formula; symmetry; system; measured; theory; result
triclinic O12 S3 V1; P-1, no. 2; -; -; r2SCAN+rVV10; atomic volume 13 Å³ per atom
monoclinic Cu1 Na1 Se3; C2/c, no. 15; -; -; DFT (r2SCAN); "absolute value of eQV_zz/h at the copper nucleus 23.8 MHz; highest Cu NQR frequency 12.1 MHz"
tetragonal Co1 Ga5 Lu1; P4/mmm, no. 123; -; -; DFT (r2SCAN); "absolute value of eQV_zz/h at the cobalt nucleus 2.07 MHz; highest Co NQR frequency 0.443 MHz"
hexagonal Al1 In3 Y5; P6_3/mcm, no. 193; -; -; DFT (r2SCAN); "11 component of the elastic stiffness tensor in Voigt notation 115 GPa; 12 component of the elastic stiffness tensor in Voigt notation 48.7 GPa; 13 component of the elastic stiffness tensor in Voigt notation 27.4 GPa; 33 component of the elastic stiffness tensor in Voigt notation 97.8 GPa; 44 component of the elastic stiffness tensor in Voigt notation 34.3 GPa"
Pd5Au2Zn2; C2/m; -; -; DFT (r2SCAN); "average Pd Bader charge -0.13 e; average Au Bader charge -0.29 e; average Zn Bader charge 0.61 e"
monoclinic F4 Fe3 O2; C2/m, no. 12; -; -; r2SCAN+U; "valence band edge splitting ΔEv between spin channels 1.22 eV; opposite-spin conduction band edge above the CBM 0.09 eV"
Y4Ag3Sn; I4/mmm; -; -; DFT (r2SCAN); atomic volume 25 Å³ per atom
orthorhombic Cd1 Cs1 Li1 O7 P2; Pmc2_1, no. 26; -; -; DFT (r2SCAN); "44 component of the elastic stiffness tensor in Voigt notation 18.0 GPa; 55 component of the elastic stiffness tensor in Voigt notation 27.6 GPa; 66 component of the elastic stiffness tensor in Voigt notation 30.1 GPa"
orthorhombic As2 H1 Li1 Sr3; Pnma, no. 62; -; -; DFT (r2SCAN); "B/G 1.29; longitudinal sound velocity vL 4.54 km s⁻¹; shear-wave speed cs 2.80 km s⁻¹; average acoustic velocity 3.09 km s⁻¹; θ_Debye 318 K; minimum phonon thermal conductivity 0.67 W m-1 K-1"
monoclinic Fe2 Ni4 Y3; C2/m, no. 12; -; -; DFT (r2SCAN); "mean atoms-in-molecules (AIM) basin volume for Y 16.1 Å³; mean atoms-in-molecules (AIM) basin volume for Fe 17.2 Å³; mean atoms-in-molecules (AIM) basin volume for Ni 18.4 Å³"
NaBeVO4; I-4; -; -; DFT (r2SCAN); "energy above the ground-state hull 15 meV atom⁻¹; atomization energy per atom 5.61 eV per atom; ρ 2.72 g cm⁻³"
tetragonal Cu1 Pd1 Ti1; I4mm, no. 107; -; -; DFT (r2SCAN); "bare Drude plasma energy 3.68 eV; smallest eigenvalue of the unscreened plasma frequency tensor 3.14 eV; position of the lowest plasmon resonance 11.95 eV; interband absorption edge 0.41 eV; solar absorptance αs (opaque) 50 %; daylight transmittance of a 10 nm film 26 %"
rhombohedral La3 Na4 Np1 Te8; R-3m, no. 166; -; -; r2SCAN+rVV10; "valence band edge splitting ΔEv between spin channels 0.62 eV; opposite-spin conduction band edge above the CBM 0.14 eV"
trigonal Ca1 F6 Ge1; P312, no. 149; -; -; DFT (r2SCAN); "11 component of the elastic stiffness tensor in Voigt notation 59.1 GPa; 12 component of the elastic stiffness tensor in Voigt notation 28.8 GPa; 13 component of the elastic stiffness tensor in Voigt notation 39.8 GPa; 33 component of the elastic stiffness tensor in Voigt notation 98.8 GPa; 44 component of the elastic stiffness tensor in Voigt notation 45.1 GPa; 15 component of the elastic stiffness tensor in Voigt notation 16.9 GPa"
hexagonal Cd3 Li1; P6_3/mmc, no. 194; -; -; DFT (r2SCAN); "principal EFG component Vzz at the Li site 0.01 ×10²¹ V/m²; principal EFG component Vzz at the Cd site -0.87 ×10²¹ V/m²; asymmetry parameter of the electric field gradient at Cd 0.48"
B2 PdAl; Pm-3m, no. 221; -; -; DFT (r2SCAN); "L* 78; redness (a*) 32; CIE b* 34; CIELAB chroma C* 47"
monoclinic Cu1 S4 Tl1 U1; P2_1/m, no. 11; -; -; DFT (r2SCAN); "Cu–S nearest-neighbor distance 2.25 Å; U–S nearest-neighbor distance 2.58 Å; Tl–S nearest-neighbor distance 3.08 Å"
monoclinic Er1 Pu1 Rb2 Te4; P2/m, no. 10; -; -; r2SCAN+rVV10 shifted to the HSE06 gap; "principal refractive index at 589 nm (axis nearly normal to the ab plane) 2.40; refractive index n at 5° from [100] (λ = 589 nm) 2.73; refractive index along the b axis at 589 nm 2.75"
monoclinic gadolinium zirconate; P2_1/c, no. 14; -; -; r2SCAN shifted to the HSE06 gap; "refractive index along the b axis at 589 nm 2.05; n at 589 nm along the indicatrix axis 25° from the crystallographic c axis 2.07; refractive index n at 40° from [100] (λ = 589 nm) 2.08"
orthorhombic Ge1 Mo1 Y1; Pnma, no. 62; -; -; DFT (r2SCAN); "bare Drude plasma energy 2.94 eV; smallest eigenvalue of the unscreened plasma frequency tensor 2.37 eV; position of the lowest plasmon resonance 16.97 eV; solar absorptance αs (opaque) 49 %; daylight transmittance of a 10 nm film 22 %; width of the hyperbolic region 0.00 eV"
monoclinic Mo1 O2 Rb2 S2; C2/c, no. 15; -; -; r2SCAN+rVV10; ΔE(VB1–VB2) 0.40 eV
monoclinic fluoranil; P2_1/c, no. 14; -; volume 12.27 Å³/atom (100 K, diffraction); r2SCAN+rVV10; atomic volume 11 Å³ per atom
tetragonal Cu1 Pd3 Sb4 Sr2; P-4m2, no. 115; -; -; DFT (r2SCAN); "L* 68; redness (a*) 18; CIE b* 11; CIELAB chroma C* 21"
tetragonal Ga1 Pd3 Sn4 Sr2; P-4m2, no. 115; -; -; DFT (r2SCAN); "Sr 4d contribution to N(EF) in states per eV per Sr atom 0.35; Pd 4d contribution to N(EF) in states per eV per Pd atom 0.23; Ga 4s contribution to N(EF) in states per eV per Ga atom 0.066; Ga 4p contribution to N(EF) in states per eV per Ga atom 0.20; Sn 5s contribution to N(EF) in states per eV per Sn atom 0.057; Sn 5p contribution to N(EF) in states per eV per Sn atom 0.44"
monoclinic Ag2 Ni1 O4 Pd1; P2/m, no. 10; -; -; r2SCAN+U; "B/G 3.92; longitudinal sound velocity vL 5.16 km s⁻¹; shear-wave speed cs 2.25 km s⁻¹; average acoustic velocity 2.54 km s⁻¹; θ_Debye 327 K; minimum phonon thermal conductivity 1.0 W m-1 K-1"
La3Ir2Ga4; C2/m; -; -; DFT (r2SCAN); "width of the hyperbolic region 0.00 eV; mean imaginary part of the interband dielectric function from 800 to 2500 nm 42"
hexagonal Ba3 Ir1 Lu1 O9 Ru1; P6_3mc, no. 186; Ru-99 Mossbauer data; -; DFT (r2SCAN); "δIS (Ru, rel. to Ru metal) 0.01 mm/s; Ru quadrupole interaction eQV_zz 0.21 mm/s; principal EFG component Vzz at the Ru site 2.73 ×10²¹ V/m²; asymmetry parameter of the electric field gradient at Ru 0.14"
CoSn2; I4/mcm; -; -; DFT (r2SCAN); N(EF) 0.29 per eV per atom
orthorhombic B1 Pt2; Pnnm, no. 58; -; -; DFT (r2SCAN); "450 nm reflectance 46 %; 550 nm reflectance 45 %; 633 nm reflectance 48 %; 650 nm reflectance 48 %"
Hf5Rh4Cu; P4/mmm; -; -; DFT (r2SCAN); atomic volume 17 Å³ per atom
orthorhombic As1 Na1; P2_12_12_1, no. 19; -; formation enthalpy -96.2 kJ/mol (single crystal, 298.15 K); DFT (r2SCAN); ΔHf -0.5 eV per atom
tetragonal Bi1 Hg3 Li4; I4/mmm, no. 139; -; -; DFT (r2SCAN); "Drude plasma frequency 5.17 eV; RMS Fermi velocity 8.05 ×10⁵ m/s; electrical resistivity times electron MFP 16.5 ×10⁻¹⁶ Ω m²; ħω_p,min 2.66 eV; largest principal plasma frequency 6.05 eV; resistivity scaling figure of merit ρλ for the best axis 12.2 ×10⁻¹⁶ Ω m²"